Computed values

According to r2SCAN, orthorhombic La3Rh4Ge4 (space group Immm, No. 71) (biaxial ε∥ = +1.5%, (001) plane) has an average volume per atom of 21 A^3/atom. At the LDA level, FePd6Sb (space group P4/mmm) (+1.5% biaxial strain in the (001) plane) shows an average volume per atom of 15 A^3/atom. According to SOGGA11, Ag3Zn6Ga2BO12 (space group I222) (+0.75% biaxial strain in the (010) plane) has an average volume per atom of 12 A^3/atom. According to PBEsol, orthorhombic CuAu5In2 (space group Pmm2, No. 25) has an average volume per atom of 17 A^3/atom. At the MACE-MPA-0 (machine-learned potential) level, monoclinic Li2AgAsSeS3 (space group Cm, No. 8) (biaxial ε∥ = +2.4%, (100) plane) shows an average volume per atom of 23 A^3/atom. According to HSE06, YCoC (space group P42/mmc) (remark: doubtful) has an average volume per atom of 16 A^3/atom. At the LDA level, tetragonal HfCrIr6 (space group P4/mmm, No. 123) shows an average volume per atom of 14 A^3/atom. According to LDA, hexagonal MnGe (space group P6/mmm, No. 191) has an average volume per atom of 14 A^3/atom. According to PET-MAD-S 1.6 (machine-learned potential), orthorhombic Cu2CoS3 (space group Pmmn, No. 59) (under uniaxial strain of +0.5% in the [001] direction) has an average volume per atom of 17 A^3/atom. At the PBEsol level, trigonal CdCu7O8 (space group P3m1, No. 156) shows an average volume per atom of 12 A^3/atom. In experiments on Bi3O4Cl (C2/c), the volume is 18.66 Å³/atom (293 K, diffraction). According to LAK, tetragonal Bi3O4Cl (space group P4/mmm, No. 123) has an average volume per atom of 18 A^3/atom. At the vdW-DF-cx level, trigonal Pt2In3 (space group P-3m1, No. 164) shows an average volume per atom of 20 A^3/atom. According to SevenNet-l3i5 (machine-learned potential), SrY2F8 (space group P4/mmm) has an average volume per atom of 16 A^3/atom. According to r2SCAN, rhombohedral Hg5Se4Te (space group R3m, No. 160) has an average volume per atom of 31 A^3/atom. According to HSE06+D3, C6Br4O6Ru2 (space group C2/m) has an average volume per atom of 20 A^3/atom. According to EAM (force field), TiAlMo5 (space group Fmm2) has an average volume per atom of 16 A^3/atom.